First-principles data

Mg2Zn3SSe4 (R3m) by DD-r2SCANH -> theoretical widest band gap in the vicinity of the Fermi level 3.317 eV, theoretical energy gap between occupied and unoccupied states 3.317 eV
MgBeZn2Te4 (P3m1) by HSE -> theoretical widest band gap in the vicinity of the Fermi level 2.626 eV, theoretical energy gap between occupied and unoccupied states 2.626 eV
Cs2GeSe3 (C2/m), I-for-Se substitution (site 1 of 3), 1 in 18 by DD-RSH-CAM (remark: doubtful) -> theoretical widest band gap in the vicinity of the Fermi level 1.696 eV
RhIrB2O6 (R-3), Pb-for-Ir substitution, 1 in 4 by GGA-PBEsol -> theoretical widest band gap in the vicinity of the Fermi level 0.741 eV, theoretical energy gap between occupied and unoccupied states 0.000 eV
Bi2SSeCl2 (P3m1), Sb-for-Bi substitution (next to 3 Cl and 3 Se), 1 in 8 by HSE06+D3 -> theoretical widest band gap in the vicinity of the Fermi level 2.005 eV, theoretical energy gap between occupied and unoccupied states 2.005 eV
Na2BeGeSe4 (I-4), Bi-for-Ge substitution, 1 in 4 by DD-r2SCANH -> theoretical widest band gap in the vicinity of the Fermi level 1.285 eV, theoretical energy gap between occupied and unoccupied states 1.172 eV, total spin moment m_s of the cell 1 μB, max. atomic spin moment m_s 0.128 μB
In3Al3PAs5 (P1), neutral In vacancy (site 3 of 3), 36-atom cell by HSE -> theoretical widest band gap in the vicinity of the Fermi level 1.237 eV, theoretical energy gap between occupied and unoccupied states 0.000 eV
Rb2Cu2TiS4 (P4_2/mcm), Hf-for-Ti substitution, 1 in 4 by TM -> theoretical widest band gap in the vicinity of the Fermi level 1.748 eV, theoretical energy gap between occupied and unoccupied states 1.748 eV [experiment: undoped Rb2Cu2TiS4 (P42/mcm): band gap 2.19 eV (optical absorption)]